DFT (LDA) gives NaCl-type thallium(I) iodide an atomic volume of 38 Å³/atom. Experiment gives TlI (Pm-3m) a volume of 36.99 Å³/atom (diffraction).
r2SCAN+D3(BJ) predicts that AlB7P8 (space group Fmm2) has an atomic volume of 17 Å³/atom.
DFT-PBEsol predicts that tetragonal Ca3Hf3Sn2C2 (space group #115) has an atomic volume of 20 Å³/atom.
DFT-PBEsol predicts that wurtzite InSb (space group P63mc) has an atomic volume of 35 Å³/atom. When InSb (F-43m) is measured, the volume is 33.85 Å³/atom (diffraction).